First-principles data

formula & space group & case & method & remark & result & experimental value \\
\hline
anatase HfO2 & - & - & PBEsol & - & cell volume per atom 14.0 Å3/atom & HfO2 (P21/c): volume 11.53 Å³/atom (diffraction) \\
hexagonal Ti2TaAlC2 & P63/mmc, No. 194 & biaxial ε_∥ = -3.6%, (0001) plane & r²SCAN & - & DOS within ~0.4 eV of E_F 0.327 states/eV per atom & - \\
WSe2 & - & sheet & revPBE & - & valence band maximum below the vacuum level 5.01 eV & - \\
tetragonal LaAgAl3 & I4mm, No. 107 & - & PBE & without LO-TO splitting & highest phonon wavenumber at q = 0 (without LO–TO splitting) 323 cm^-1 & - \\